First-principles data

| Crystal | Space group | Case | Functional | V/N [A^3/atom] | experiment |
|---|---|---|---|---|---|
| PdIn$_{2}$O$_{4}$ | P2$_{1}$/c, no. 14 | - | r²SCAN+rVV10 | 12 | - |
| ScAlO$_{3}$ | P6$_{3}$/mmc, no. 194 | - | r2SCAN | 10 | ScAlO3 (Pnma): volume = 9.30 Å³/atom (283 K, diffraction) |
| In2Hf3N4 | P-3m1 | - | r2SCAN | 15 | - |
| Li$_{2}$MgHfZrN$_{4}$ | P2/c, no. 13 | - | r2SCAN | 11 | - |
| ThSb$_{3}$N | P2$_{1}$/m, no. 11 | - | r²SCAN+rVV10 | 26 | - |
| double perovskite Ba$_{2}$LuNbO$_{6}$ | - | - | LDA | 14 | - |
| BaCu$_{2}$SiTe$_{2}$Se$_{2}$ | P3$_{1}$21, no. 152 | - | r²SCAN+rVV10 | 27 | - |
| Hf$_{3}$Zr$_{4}$TaC$_{4}$N$_{4}$ | I4/mmm, no. 139 | - | r2SCAN | 12 | - |
| BiO | C2/m, no. 12 | - | r²SCAN+rVV10 | 23 | - |
| Mg3BSb3 | P63/m | - | r²SCAN+rVV10 | 34 | - |
| PrRhS3 | R-3 | - | r2SCAN | 22 | - |
| Cu$_{4}$O$_{3}$ | I4$_{1}$/amd, no. 141 | - | r2SCAN | 12 | volume = 12.09 Å³/atom (diffraction) |
| pyrochlore Y$_{2}$Hf$_{2}$O$_{7}$ | - | - | r²SCAN+U | 13 | - |
| MgTa$_{10}$O$_{26}$ | Pc, no. 7 | - | r2SCAN | 12 | - |
| Be$_{8}$Ge$_{8}$BiP$_{15}$ | P1, no. 1 | - | r2SCAN | 18 | - |
| rutile ZnF$_{2}$ | P4$_{2}$/mnm, no. 136 | - | r2SCAN | 12 | volume = 11.55 Å³/atom (diffraction) |
| ReAl2 | Immm | no spin | r2SCAN | 14 | - |
| HfTiW4Au2 | Pmma | - | r2SCAN | 17 | - |
| Zn$_{4}$Be$_{12}$PoSe$_{15}$ | R3m, no. 160 | spin-unpolarized | r²SCANh | 19 | - |
| Lu$_{2}$Sc$_{2}$O$_{4}$(OH)$_{2}$Se | R$\bar{3}$m, no. 166 | - | vdW-DF-cx | 12 | - |
| KAg$_{2}$VO$_{4}$ | I$\bar{4}$2d, no. 122 | - | r²SCAN+rVV10 | 14 | - |
| MgO | I4/mcm, no. 140 | - | r²SCAN0 | 9 | MgO (Fm-3m): volume = 9.35 Å³/atom (300 K, diffraction) |
| Li$_{2}$CaZr$_{2}$N$_{4}$ | R$\bar{3}$m, no. 166 | - | r2SCAN | 12 | - |
| Y$_{6}$Zr$_{21}$C$_{26}$ | Fm$\bar{3}$m, no. 225 | - | PBEsol | 14 | - |
| LiAlGeTe$_{4}$ | I$\bar{4}$, no. 82 | - | r²SCAN+rVV10 | 31 | - |
| Be$_{4}$Zn$_{2}$As$_{2}$Te$_{3}$ | I$\bar{4}$m2, no. 119 | - | r2SCAN | 20 | - |
| CsBa$_{6}$TiRu$_{4}$O$_{18}$ | P$\bar{3}$m1, no. 164 | - | r²SCAN+rVV10 | 16 | - |
| Zr$_{32}$N$_{43}$ | Cm, no. 8 | - | r2SCAN | 13 | - |
| Ca$_{2}$MgCdS$_{4}$ | P2/m, no. 10 | - | r²SCAN+rVV10 | 21 | - |
| Mg$_{2}$In$_{4}$SeS$_{7}$ | Cm, no. 8 | - | r2SCAN | 23 | - |
| Cd(NH$_{3}$)F$_{2}$ | R3m, no. 160 | - | r2SCAN | 10 | - |
| B$_{6}$Sb | P$\bar{3}$m1, no. 164 | - | r2SCAN | 13 | - |